Computed values

[r²SCAN+D4] C15 NbCr2: lattice parameter a = 6.901 Å; vs measured: a = 6.99 Å
[GGA-PBEsol] hexagonal yttrium disilicide: lattice parameter a = 4.067 Å, cell length c = 3.892 Å; vs measured: a = 3.83, c = 4.14 Å (diffraction)
[r²SCAN+rVV10] Li2WO4 (dilithium tungstate) in R-3, #148: lattice parameter a = 14.247 Å, cell length c = 9.506 Å; vs measured: a = 14.376, c = 9.616 Å (powder X-ray diffraction)
[BEEF-vdW] Rb2CO3 in P21/c: lattice parameter a = 6.030 Å, cell length b = 10.326 Å, cell length c = 7.536 Å, unit-cell angle β = 97.21 deg